Simulation summary

Task: estimate the r2SCAN+rVV10 result for Ca₂P₂S₆ (P2₁/c).
Answer: volume 21.7 Å³/atom

Q: What does r²SCAN give for CsAuO (I4/mmm)?
A: The volume is 27.0 Å³/atom.
In the lab, it shows a volume of 26.54 Å³/atom (diffraction).

Task: estimate the GGA-PBE result for K₂LiCuTe₂ (Ibam).
Answer: volume 29.0 Å³/atom

Task: estimate the r²SCAN result for MgMn₆Ge₆ (P6/mmm).
Answer: volume 14.3 Å³/atom

Task: estimate the r2SCAN+rVV10 result for CaAgBi (Pnma).
Answer: volume 26.1 Å³/atom

Q: What does GGA-PBE give for HfZrNi₂Si₂ (P2₁/m) (NSP calculation)?
A: The volume is 14.9 Å³/atom.

Task: estimate the r2SCAN+U result for CsFeF3 (C2/c).
Answer: volume 16.3 Å³/atom
When CsFeF3 (P63/mmc) is measured, the volume is 16.31 Å³/atom (diffraction).

Q: What does r²SCAN give for La₂ZrS₅ (C2/c)?
A: The volume is 24.0 Å³/atom.
In the lab, La2ZrS5 (Pnma) shows a volume of 21.71 Å³/atom (100 K, diffraction).

Q: What does GGA-PBE give for CeCr₂B₆ (Immm) (NSP calculation)?
A: The volume is 9.3 Å³/atom.
Experiment gives CeCr2B6 (Immm) a volume of 9.40 Å³/atom (diffraction).

Q: What does r2SCAN+U+rVV10 give for potassium tetrachloroferrate(III) (P1̄)?
A: The volume is 28.2 Å³/atom.
Experimentally, KFeCl4 (P21) has a volume of 29.37 Å³/atom (293 K, diffraction).

Task: estimate the HSEsol result for B1 potassium bromide.
Answer: volume 35.1 Å³/atom
When KBr (Fm-3m) is measured, the volume is 35.94 Å³/atom (diffraction).

Q: What does r²SCAN give for Ga₂Ge₂Se (I4₁/amd)?
A: The volume is 23.7 Å³/atom.